DFT results

compound & space group & case & theory & remark & result & expt. \\
\hline
Ga2O3 & R-3m & - & r2SCAN+rVV10 & - & atomic volume 11.1 Å³ per atom & Ga2O3 (C2/m): volume = 10.44 Å³/atom (273 K, diffraction) \\
Rb3Mo2O8 & C2/c & - & r2SCAN+U & - & elastic shear modulus 8 GPa; Young's modulus E 22 GPa & - \\
Y3Ni2 & C2/m & - & DFT-r2SCAN & - & density 5.62 g cm⁻³; formation energy with respect to competing phases 5 meV atom⁻¹; energy of cohesion 4.63 eV atom⁻¹; total DOS at the Fermi energy 0.80 per eV per atom & Y3Ni2 (P41212): density = 5.52 g/cm³ (X-ray density, X-ray diffraction) \\
CaFe4As2O24S4 & P-1 & - & r2SCAN+rVV10 & - & atomic volume 12.7 Å³ per atom & - \\
Lu2TeS2 & R-3m & - & DFT-HSE06 & - & calculated minimum direct band gap 3.58 eV; calculated Eg^SOC 2.07 eV & - \\
LiNi2Si2 & I4/mmm & (001) surface, no spin & DFT-PBEsol & - & electron work function 3.52 eV & - \\
Ti9O2N4 & P-3c1 & (11-21) face & DFT-r2SCAN & - & surface energy σ 2.47 J/m2 & - \\
orthorhombic perovskite RhSrO3 & - & (001) face & DFT-r2SCAN & - & surface energy σ 1.24 J/m2 & - \\
Ba3Sc2HfO8 & P4/mmm & - & DFT-r2SCAN & - & density 6.26 g cm⁻³; formation energy with respect to competing phases 31 meV atom⁻¹; energy of cohesion 6.58 eV atom⁻¹ & - \\
ScW2AlB4 & P63/mmc & (10-16) surface & DFT-r2SCAN & - & electron work function 4.31 eV & - \\
Zr9Si7O32 & I-42m & - & DFT-HSE06 & - & calculated energy gap 6.21 eV & - \\
TiHfC & P6_3/mmc & (0001) face & DFT-PBEsol & - & surface energy σ 2.00 J/m2 & - \\
IrMnY2O6 & P2_1/c & - & DFT-HSE06 & - & ΔHf -2.50 eV atom⁻¹ & - \\
TaAl2CuN4 & P-3m1 & (10-10) face & DFT-r2SCAN & - & surface energy σ 2.05 J/m2 & - \\
PtPm30CaN30 & R-3 & - & DFT-HSE06 & 4f levels left out & calculated energy gap 1.20 eV & - \\
Ga2Rh3Li & P-3m1 & compare: mixture & DFT-PBEsol & - & GGA-PBEsol atomic volume 12.88 Å³ per atom; PBEsol formation energy -0.647 eV atom⁻¹ & - \\
Ga4ZnNi4Co3 & P3m1 & - & DFT-r2SCAN & - & K0 175 GPa & - \\
copper metaborate & I-42d & - & DFT-r2SCAN & - & atomic volume 8.8 Å³ per atom & volume = 8.90 Å³/atom (diffraction) \\
barium diselenide & C2/c & (10-1) face, slab: large & the study of adsorption in HSE06 (starting from r2SCAN+rVV10's structures) & - & energy of hydrogen adsorption with the Heyd–Scuseria–Ernzerhof (HSE06) functional 0.72 eV & - \\
MgPt2Zn & I4/mmm & (213) surface & DFT-r2SCAN & - & surface energy σ 1.64 J/m2 & - \\
KBaPdTaO6 & F-43m & - & r2SCAN+rVV10 & - & K0 182 GPa & - \\
MoVAgS4 & Cmcm & - & r2SCAN+rVV10 & - & calculated energy gap 0.37 eV & - \\
calcium nitride hydride & Pnma & - & revTPSS & - & density 2.54 g cm⁻³ & - \\
UMnBa2O6 & I4/m & - & r2SCAN+U & - & calculated minimum direct band gap 1.21 eV & - \\